According to r²SCAN+rVV10, Co4Ni3 [R-3m] has a K0 of 232 GPa.
At the r²SCAN+rVV10 level, MgZnSeS (10-10) [P3m1] shows a γ_surf of 0.6 J m-2.
At the PBEsol level, the Ni-Al compound Ni₃Al₇ [Im-3m] shows a K0 of 123 GPa.
At the r2SCAN level, the Nb-Pt compound Nb₂Pt [P4₂/mnm] shows a formation energy of -0.5 eV atom⁻¹.
According to r²SCAN+DMFT at 600 K with a fixed double counting, CsCl-type MnHg [Pm-3m] has a T_vis of a 10 nm metal film from DMFT of 20 %, a PM-phase bandgap Eg in the DMFT calculation of optical spectra of 0.0 eV, a DMFT optical conductivity integrated up to 0.5 eV, normalized to the band-structure value of 67 %, an absorption coefficient at a wavelength of 5000 nm from dynamical mean-field theory of 24.9 per μm, a 5000 nm optical reflectivity within DMFT of 82 % and a solar absorptance αs of a planar surface (DMFT) of 36 %. Measurements on MnHg (Pm-3m) find a band gap of 0 eV (metallic, no gap).
According to r²SCAN+rVV10, Na₂H₄Te₂O₇ [P-1] has a magnetic moment per atom of 0.0 μB/atom.
At the r²SCAN+rVV10 level, zirconium trisulfide (001) [P2₁/m] shows a γ_surf of 0.2 J m-2.
At the r2SCAN level, Sr3As4 [Fdd2] shows a mean atomic volume of 29 A^3/atom. In experiments on Sr3As4 (Fdd2), the volume is 28.30 Å³/atom (diffraction).
At the r²SCAN+rVV10 level, ordered Zr₀.₅Ti₀.₅S₃ [Pm] shows a DOS effective mass of electrons mde of 1.46 m_e, a density of states effective mass of holes mdh of 1.74 m_e, a minimum CB to CB+1 separation ΔE_min around the CBM of 0.46 eV, a minimum directional electron effective mass of 0.44 m_e, a heaviest principal electron mass of 5.76 m_e and a magnitude of the exchange splitting of the conduction band edge of 0.00 eV.
At the r2SCAN level, Cu₃InO₆ (copper indium oxide) [Cmmm] shows a ρ_calc of 6.43 g/cc, an energy relative to the most stable decomposition products of 40 meV/atom and a cohesive energy of 4.00 eV atom⁻¹.
According to r²SCAN+rVV10, the Ca-Bi compound Ca₂Bi [I4/mmm] has a mean atomic volume of 33 A^3/atom. In experiments on Ca2Bi (I4/mmm), the volume is 30.71 Å³/atom (diffraction).
At the r2SCAN level, orthorhombic CaVO₃ [Pnma] shows a resistivity scaling figure of merit ρ0 × λ of 26.9 10⁻¹⁶ Ω m², a ρλ along the best axis of 20.9 10⁻¹⁶ Ω m², a ρ0λ along the worst transport axis of 37.0 10⁻¹⁶ Ω m² and a spin polarization P of the electric current (P < 0 for minority spin) of 100 %.
According to r2SCAN, the Sc-Pt-Ga compound Sc₂Pt₃Ga₅ [Cmc2₁] has a formation energy of -0.9 eV atom⁻¹.
According to r2SCAN, Zn₂GeS₄ [I-4] (temperature: 300) has a largest eigenvalue of κ_lat (r2SCAN, phonon BTE, T = 300 K) of 11.48 W/m-K, a r2SCAN-BTE orientationally averaged lattice thermal conductivity at 300 K in the isotopically pure limit of 11.65 W/m-K, a fractional four-phonon contribution to the inverse lifetime of heat-carrying phonons at 300 K from Boltzmann transport theory at the r2SCAN level of 6.5 %, a mean free path above which phonons carry half of the heat at 300 K (Boltzmann transport, r²SCAN) of 148.3 nm, an a-axis lattice thermal conductivity at 300 K (r2SCAN, phonon BTE) of 11.48 W/m-K and a κL along b at 300 K (r2SCAN, phonon BTE) of 11.48 W/m-K.
At the HSE06 level, K₂CuNbS₄ (potassium copper niobium sulfide) [Fddd] shows a computed smallest direct band-gap energy Eg,dir of 3.21 eV.
At the r2SCAN level, the La-Ni-In compound La₂Ni₂In [P4/mbm] shows a magnetic moment per atom of 0.0 μB/atom.
At the r²SCAN, for the best-conducting or the mean polarisation level, Li₂Ti₃O₆ (lithium titanium oxide) [Fddd] shows an energy of the first plasmon for the polarisation of highest conductivity or averaged over polarisations of 1.80 eV.
At the r2SCAN level, the (100) surface of Cu2HgGeTe2Se2 [C2] shows a γ_surf of 0.3 J m-2.
At the r²SCAN+rVV10 level, a (10-11)-oriented surface of Sr₃Nb₂O₈ (strontium niobium oxide) [R-3] (remark: perhaps lowered by a distortion) shows a γ_surf of 0.8 J m-2.
At the harmonic phonons (r²SCAN+U, with PBEsol+U's Born charges) level, Fe₂WO₆ (iron tungsten oxide) [Pbcn] shows a softest zone-centre optic mode frequency (r²SCAN+U, negative when imaginary) of 39 cm⁻¹, a r2SCAN+U wavenumber of the highest optical mode at Γ excluding the non-analytical term of 848 cm⁻¹, a minimum phonon frequency over cell-doubling q-points calculated with r2SCAN+U (negative values indicate imaginary modes) of 28 cm⁻¹, a r2SCAN+U most negative phonon frequency (0 if no imaginary modes) of 0 cm⁻¹, a phonon ω_max (r2SCAN+U) of 848 cm⁻¹ and a r²SCAN+U mean phonon frequency ⟨ω⟩ of 377 cm⁻¹.
At the r2SCAN level, Mg3WO6 [P21/c] shows an elastic shear modulus of 89 GPa and an elastic modulus (E) of 225 GPa.
According to r2SCAN, perovskite gadolinium indate has a formation energy of -2.8 eV atom⁻¹.
At the phonons alone in r²SCAN, at 300 K level, Hf₄C₃N [C2/m] shows an electron mean free path λ at 300 K (r2SCAN) of 15.3 nm.
At the r²SCAN+rVV10 level, Nb2Ru6B [Fm-3m] shows an elastic shear modulus of 146 GPa and an elastic modulus (E) of 377 GPa.